chalcopyrite beryllium silicon nitride; GW (G0W0@r2SCAN); theoretical minimum vertical band gap: 5.078 eV
Al4SiGe3O14 (R-3m, #166); DFT (r2SCAN); theoretical minimum vertical band gap: 3.559 eV
ordered InTe0.5S0.5 (Pmn21, #31), ε_[001] = +1.2%, uniaxial; DFT (r2SCAN); theoretical minimum vertical band gap: 1.415 eV
HfSn4Se10 (P-3m1, #164); hybrid DFT (HSE06); theoretical minimum vertical band gap: 1.636 eV
BaSr3H4N4 (Imm2, #44); SCAN; theoretical minimum vertical band gap: 1.655 eV
α-vanadia (Pmmn, #59), biaxially strained by +3% in the (100) plane, cell otherwise fixed; r2SCAN+rVV10; theoretical minimum vertical band gap: 2.500 eV [lab value: unstrained V2O5 (Pmmn): smallest direct gap 2.3 eV (powder, diffuse reflectance)]
Zn4SeSPo2 (I-4, #82), ε_[110] = +1%, uniaxial; hybrid DFT (HSE06); theoretical minimum vertical band gap: 1.206 eV
SbSBr (antimony sulfide bromide) (C2/m, #12); HSE06+D3; theoretical minimum vertical band gap: 2.329 eV [lab value: SbSBr (SbSI type, Pnma): band gap 2.22 eV]
Sr2MgBi2 (Cmc21); hybrid DFT (HSE06); theoretical minimum vertical band gap: 0.976 eV
SnGe2N4 (Imma, #74), +1.5% isotropic strain within the (010) plane; r2SCAN+D3(BJ)-ATM; theoretical minimum vertical band gap: 1.097 eV
TiO2 (titanium(IV) oxide) (Pna21, #33), ε_[010] = +2%, uniaxial; HISS; theoretical minimum vertical band gap: 5.734 eV [lab value: unstrained TiO2 (anatase, I41/amd): smallest direct gap 3.5 eV]
NaHClBr (Cm, #8), +1.5% isotropic strain within the (100) plane; hybrid DFT (HSE06); theoretical minimum vertical band gap: 5.723 eV